Ba1 Se1 Sr3 Te3 [Amm2] by HSE06 hybrid DFT => calculated smallest direct gap 2.462 eV, harmonic mean of the directional hole effective masses 0.395 m₀
Ge4 Hf3 Sb4 Sc1 [P-1] by r2SCAN meta-GGA => crystallographic density D_x 9.025 g/cc, average nearest-neighbor distance ⟨d_NN⟩ 2.826 angstrom, length of lattice vector a 7.599 angstrom, cell parameter along the b axis 7.604 angstrom, unit-cell parameter c 9.445 angstrom
N2 S1 Se1 Te1 Y4 [P-1], P-1 configuration, 60% heteroatomic pairs by DFT (PBEsol) => formation enthalpy -1.86 eV/atom
Ba1 Cu1 Lu1 S2 Te1 [Cmcm] by WC (remark: doubtful: it includes the strain energy of another functional's geometry) => formation enthalpy -1.57 eV/atom
Br [I4/mmm] by DFT-LDA => cell volume per atom 26.3 Å^3/atom [measured: Br (Cmce): volume = 31.89 Å³/atom (5 K, diffraction)]
Ag1 F2 H1 [P6₃/mmc] by HISS => calculated energy gap 4.66 eV
Ni2HfGe2 [I4/mmm] by r2SCAN meta-GGA => density of states within about 0.2 eV of the Fermi energy 0.512 states/eV per atom
Fe1 Mn1 Pd1 Rh1 [I-4m2], at a pressure of 9 GPa by LDA (VWN) => density of states within about 0.2 eV of the Fermi energy 0.914 states/eV per atom, average Fermi velocity 2.723 10⁵ m/s, highest spin moment of any atom 2.894 μB
BaZrO3 [I4/mcm], +2.25% shear strain between [110] and [001] by HSE06 hybrid DFT => average nearest-neighbor distance ⟨d_NN⟩ 2.256 angstrom, shortest Zr–neighbor distance in the first coordination shell 2.098 angstrom, maximum first-shell Zr–neighbour separation r_max 2.099 angstrom
Ti5 W1 [P6/mmm] by MACE-MPA-0 (machine-learned potential) (remark: without LO-TO splitting) => highest Γ-point phonon frequency 229 cm-1
Ca1 Co1 Sn2 [P4/nmm], at a pressure of 6 GPa by DFT-LDA => cell volume per atom 19.6 Å^3/atom
Co1 Sc5 [C2/m], (001) plane strained biaxially by -1% by r2SCAN meta-GGA => maximum first-shell Co–neighbour separation r_max 2.807 angstrom, strain component in the direction normal to (001) 0.849 %
Al1 As3 In2 [I4/mmm] by r2SCAN+rVV10 => formation enthalpy -0.17 eV/atom
Al1 B1 Cu2 O4 [I-4] by SCAN0 => calculated smallest direct gap 3.282 eV
Ag1 Au1 Cl6 [P312] by HSE06 hybrid DFT => calculated smallest direct gap 1.363 eV
Fe2Si8As3P5 [P1], P1 order with 42% unlike pairs by PET-OMat-S (machine-learned potential) => formation enthalpy -0.21 eV/atom